Calculated properties

compound; space group; system; lab value; functional; remark; result
InGa6As2Sb5; R3m; -; -; PET-OMAD-S (machine-learned potential); -; "polycrystalline shear modulus in the Voigt-Reuss-Hill approximation 26.54 GPa; Hill-averaged Young's modulus 67.82 GPa; stiffness matrix element C11 91.68 GPa; stiffness matrix element C12 33.17 GPa; stiffness matrix element C13 27.05 GPa; stiffness matrix element C33 99.71 GPa"
HfNbN2; P-3m1; Bi substituting for Nb, 1 in 8; -; DFT (LDA); -; density of states within about 0.4 eV of the Fermi energy 0.264 states/eV per atom
Mg9Zn2CdO12; C2/m; -; -; vdW-DF; -; calculated Eg 3.0 eV
W3Mo2; -; (100) film, about 13 Å thick ({211} on the underlying cubic axes); -; r²SCAN+rVV10; -; work function φ 4.5 eV
PbCl2; -; sheet; -; HSEsol; -; ionization energy 8.0 eV
(110) ZnTe surface; -; t_film = 6.6 Å; ionisation energy = 5.76 eV ((110) face); DFT (LDA); -; ionization energy 5.3 eV
Al6P2AsSb3; Pmm2; neutral Al vacancy (site 6 of 6), 48-atom cell; -; PW91; -; "calculated maximum bandgap in the neighbourhood of the Fermi energy 0.376 eV; calculated energy gap between occupied and unoccupied states 0.000 eV"
CoCO3; R-3c; -; -; PW91; -; maximum local spin moment 2.513 Bohr magnetons
Pb3HgSeTe3; Amm2; -; -; DFT-PBEsol; -; "a 4.532 Å; unit-cell edge length b 12.12 Å; c lattice constant 9.268 Å; mass per unit volume 8.377 g/cm^3; mean nearest-neighbour distance 2.900 Å; shortest interatomic distance 2.889 Å"
TiGe2O6; C2/c; -; -; DFT-r2SCAN; -; "a 9.974 Å; unit-cell edge length b 8.902 Å; c lattice constant 5.563 Å; mass per unit volume 4.133 g/cm^3; mean nearest-neighbour distance 1.756 Å; conventional-cell β 109.8 deg"
CuSnO2; P4mm; 2D sheet, 2-layer stack; -; vdW-DF-cx; doubtful; work function φ 4.7 eV
HfTa2C3; C2/m; P_C defect (site 1 of 2), 1 in every 15 substituted; -; DFT-PBEsol; -; density of states within about 0.4 eV of the Fermi energy 0.286 states/eV per atom
Sn3Se2S2O2; -; 2D sheet; -; DFT-PBEsol; -; mixing energy relative to isostructural Sn3Se4S2 and Sn3S2O4 sheets 24.54 meV per atom
Mg4SnGeSi2N8; P1; -; -; MACE-MPA-0 (machine-learned potential); -; average volume per atom 12 Å³ per atom
(110) AgSe surface; F-43m; t_film = 6.3 Å; -; DFT-PBE; -; work function φ 5.7 eV
Li2GeSe3; Cc; -; -; DFT-r2SCAN; doubtful: it includes the strain energy of another functional's geometry; ΔHf -0.9 eV per atom